DFT results

Pb3Sb2O8 (C2/m, no. 12), +3% biaxial strain parallel to (001)
functional: r2SCAN+rVV10
cell volume per atom: 16.4 Å³/atom

Hf3Fe (Pnma)
functional: r²SCAN
cell volume per atom: 19.2 Å³/atom

Cr2Mn (C2/m, no. 12), +1.5% biaxial strain parallel to (010)
functional: MEAM (force field)
cell volume per atom: 12.4 Å³/atom

MoCr8 (I4/mmm, no. 139)
functional: PET-OMat-S (machine-learned potential)
cell volume per atom: 12.1 Å³/atom

C4H8N10O8 (P-1), at 1 GPa
functional: r2SCAN+D4
cell volume per atom: 9.1 Å³/atom
lab value: C4H8N10O8 (P-1) at ambient pressure: volume 9.79 Å³/atom (296 K, diffraction)

strontium mononitride (SrN) (C2/m, no. 12)
functional: PBEsol
cell volume per atom: 20.8 Å³/atom

Zr3Pt3Al2Ga (Amm2, no. 38)
functional: PBEsol
cell volume per atom: 17.4 Å³/atom

Fe2InSi (P4/mmm, no. 123), treated as non-magnetic
functional: PBEsol
cell volume per atom: 12.5 Å³/atom

BeMg2SeTe2 (Imm2, no. 44), +2.4% biaxial strain parallel to (010)
functional: r²SCAN
cell volume per atom: 28.2 Å³/atom

Zr2Li3Ga (Fmmm, no. 69)
functional: r²SCAN
cell volume per atom: 17.8 Å³/atom

C4H4N2O3 (P-1, no. 2)
functional: rVV10
cell volume per atom: 8.9 Å³/atom
lab value: volume 9.08 Å³/atom (150 K, diffraction)

TiPt2Al (P4/mmm)
functional: MACE-MPA-0 (machine-learned potential)
cell volume per atom: 14.9 Å³/atom

Al4Bi3Sb (I4mm, no. 107)
functional: HSE06
remark: doubtful: it relaxed to a cell whose proportions differ from the given one's by over 8%
cell volume per atom: 30.9 Å³/atom

VCo4Ga3 (Cmcm, no. 63)
functional: PBEsol
cell volume per atom: 11.5 Å³/atom

Pt3Ag7 (C2/m, no. 12), +0.75% biaxial strain parallel to (001)
functional: PET-OMAD-S (machine-learned potential)
cell volume per atom: 16.1 Å³/atom

Co3Sb (Pm-3m, no. 221)
functional: PBEsol
cell volume per atom: 12.1 Å³/atom